{"formula": "Ta2B", "sg": "P-3m1", "lab value": "Ta2B (I4/mcm): volume 13.56 Å³/atom (diffraction)", "xc": "MACE-MPA-0 (machine-learned potential)", "volume [A^3/atom]": 14.6}
{"formula": "berndtite (SnS2)", "sg": "P-3m1", "case": "uniaxial [1-100] strain of +1%", "lab value": "unstrained SnS2 (P-3m1): highest zone-centre phonon 339 cm⁻¹ (single crystal, room-temperature far-infrared reflectivity)", "xc": "PET-MAD-S 1.6+D3(BJ) (machine-learned potential)", "remark": "without LO-TO splitting", "highest Γ-point phonon frequency [cm⁻¹]": 351}
{"formula": "HfGe2SiO8", "sg": "P2/m", "xc": "LAK", "calculated direct band gap [eV]": 2.830}
{"formula": "W2CoSi", "sg": "F-43m", "xc": "DFT (PBE)", "ΔE_f [eV atom⁻¹]": 0.13}
{"formula": "rock-salt YN", "sg": "Fm-3m", "xc": "SevenNet-l3i5 (machine-learned potential)", "K_0 [GPa]": 155}
{"formula": "Cr3GaB4", "sg": "Pmmm", "xc": "DFT (PBE)", "ΔE_f [eV atom⁻¹]": -0.34}
{"formula": "YAl3C3", "sg": "P6_3/mmc", "xc": "DFT (PBEsol)", "calculated band gap [eV]": 0.00}
{"formula": "Ga2Al3Sb4As", "sg": "Imm2", "xc": "HSE03", "calculated direct band gap [eV]": 1.061}
{"formula": "B2 NiAl", "sg": "Pm-3m", "case": "+1.6% biaxial strain in the (111) plane", "lab value": "unstrained NiAl (Pm-3m): volume 11.96 Å³/atom (diffraction)", "xc": "PET-OMat-S (machine-learned potential)", "volume [A^3/atom]": 12.3}
{"formula": "HfTi3O8", "sg": "C2/m", "case": "[100]–[010] shear strain: +2.25%", "xc": "DFT (PBEsol)", "remark": "doubtful", "conduction-band effective mass [m_e]": 0.90}
{"formula": "Cs2Ca2Cl5Br", "sg": "Cmmm", "xc": "RPBE", "remark": "doubtful", "hole conductivity effective mass (directional harmonic mean) [m_e]": 1.796}
{"formula": "HfMoTiN3", "sg": "Imm2", "xc": "SevenNet-0 (machine-learned potential)", "lowest optical phonon frequency at Γ (imaginary shown as negative) [cm⁻¹]": -99.75}
{"formula": "Ru5Pt3Ag2", "sg": "Cmmm", "case": "uniaxial [100] strain of +3%", "xc": "DFT (PBE)", "length of lattice vector a [Å]": 3.992, "b [Å]": 19.30, "unit cell dimension c [Å]": 3.946, "volumetric mass density [g/cm³]": 14.27, "avg. NN distance r_NN [Å]": 2.723, "shortest Pt–X distance (X in the first shell) [Å]": 2.699}
{"formula": "HfZrSe4", "case": "sheet", "xc": "PET-OMat-S (machine-learned potential)", "remark": "without LO-TO splitting", "highest Γ-point phonon frequency [cm⁻¹]": 238}
{"formula": "HfPt3Se8", "case": "2D sheet, biaxially strained in plane by +1.6%", "xc": "DFT (PBEsol)", "E_strain [meV per atom]": 4.259, "mean normal membrane stress (tension positive) [N/m]": 1.199}
{"formula": "SrTiO3", "sg": "P4mm", "lab value": "SrTiO3 (Pm-3m): density 5.04 g/cm³", "xc": "DFT (PBE)", "volumetric mass density [g/cm³]": 4.945, "avg. NN distance r_NN [Å]": 2.080, "length of lattice vector a [Å]": 3.934, "unit cell dimension c [Å]": 3.981, "minimum pair distance r_min around Ti sites [Å]": 1.869}